PBEsol run on Au5Zr3 (P4/mmm) finished: V/N = 18.6 Å³/atom
DD-r²SCANH run on CuCs5O2Te (P4/mmm) finished: computed band gap = 2.87 eV
G0W0+BSE run on CuPN2 (I-42d) finished: n(589 nm) with excitonic effects = 2.416
TM run on Hf4SeS3Te4 (Cm) (remark: doubtful: it includes the strain energy of another functional's geometry) finished: ΔE_f = -1.21 eV atom⁻¹
mBJ run on Sr2AsI (R-3m) finished: direction-averaged hole mass m_h (harmonic mean) = 0.946 m_e
MACE-MPA-0 (machine-learned potential) run on BaIr2Tl5 (Immm) finished: lowest optical phonon frequency at Γ (imaginary shown as negative) = -28.98 cm^-1
PBEsol run on TiZrHfSiS8 (I-4) finished: V/N = 18.8 Å³/atom
r²SCAN run on LiK2P (Cmcm) finished: V/N = 28.4 Å³/atom
evGW@r²SCAN run on KBiCl6 (R-3m) finished: computed band gap = 3.86 eV
PBEsol run on NiCl3 (nickel trichloride) (R-3c) finished: V/N = 18.5 Å³/atom
MACE-MPA-0 (machine-learned potential) run on NiCo2TiSi5 (P3m1), under uniaxial strain of -0.8% in the [11-20] direction finished: V/N = 13.6 Å³/atom
WC run on alpha-hafnium finished: V/N = 21.8 Å³/atom; vs experiment: volume 22.35 Å³/atom (diffraction)
PBEsol run on Mn3Co3Ni4 (P3m1) finished: ΔE_f = 0.00 eV atom⁻¹
BEEF-vdW run on TlMoO4 (Cmmm) finished: ΔE_f = -1.34 eV atom⁻¹
TASK run on TiSiO4 (titanium orthosilicate) (F-43m) finished: computed band gap = 5.17 eV
GLLB-SC run on MoMg2O5 (Cmcm), under 5 GPa finished: CBM effective mass = 1.66 m_e
PBEsol run on KLaF4 (P4/mmm) finished: computed E_g^dir = 6.657 eV
r²SCAN run on Hf2FeCu (P4/mmm) finished: V/N = 16.0 Å³/atom
SCAN+rVV10 run on TlPbCl3 (Pnma) finished: computed E_g^dir = 3.432 eV
r²SCAN run on Ga2Sr3As4 (C2/m), +1% strain along [010], no Poisson relaxation finished: ⟨d_NN⟩ = 2.654 Å, minimum distance from As to its nearest neighbors = 2.405 Å, longest As–X distance (X = first-shell neighbor) = 2.652 Å
LDA run on PdCu2Cr (Fm-3m) (remark: not the ground state) finished: computed band gap = 0.00 eV
PBEsol run on GaAl3N2P2 (P3m1) finished: bulk elastic modulus = 114 GPa
HSE06 run on Ca3BeN2O (P4/mmm) (remark: without LO-TO splitting) finished: ω_max(Γ) = 1262 cm^-1
evGW0@r²SCAN run on SbS2 (C2/m), +3% biaxial strain in the (001) plane finished: computed band gap = 1.45 eV
LDA run on ZnCaPH (P6_3mc) finished: CBM effective mass = 0.38 m_e
HSE06 run on SnMn3 (Fm-3m), under uniaxial strain of -1.5% in the [001] direction (remark: not the ground state) finished: density of states within about 0.2 eV of the Fermi energy = 0.546 states/eV per atom, electron spin polarization in an energy window around E_F = -69.03 %, maximum site-projected spin moment = 4.315 μ_B; vs experiment: unstrained SnMn3 (P63/mmc): ordered moment 2.54 μB (single crystal, for Mn, single-crystal neutron diffraction at 300 K)
HSE06 run on rambergite (manganese sulfide), under 0.5 GPa (remark: not the ground state) finished: magnetic moment per atom = 2.50 Bohr magnetons per atom
GFN1-xTB (tight binding) run on 87R-SiC (R3m), +0.8% biaxial strain in the (0001) plane (remark: doubtful: the result may have an error that comes from the set-up or the analysis) finished: direction-averaged hole mass m_h (harmonic mean) = 0.869 m_e; vs experiment: unstrained SiC (α, P63mc): hole mass 1 m_e (weighted average)
rSCAN run on Pb4SSe2Te (I-42m) (remark: doubtful: it includes the strain energy of another functional's geometry) finished: ΔE_f = -0.39 eV atom⁻¹
PBEsol run on Tl2LaNaI6 (R3) finished: direction-averaged hole mass m_h (harmonic mean) = 1.397 m_e, modulus of rigidity (Hill average) = 3.31 GPa, aggregate Young's modulus Y (VRH) = 9.20 GPa, elastic stiffness c11 = 20.14 GPa, elastic stiffness c12 = 14.90 GPa
HSE12s run on CrNb11 (Cmmm) finished: density of states within about 0.4 eV of the Fermi energy = 1.059 states/eV per atom
HSE06 run on WScN3 (R3c) finished: V/N = 11.5 Å³/atom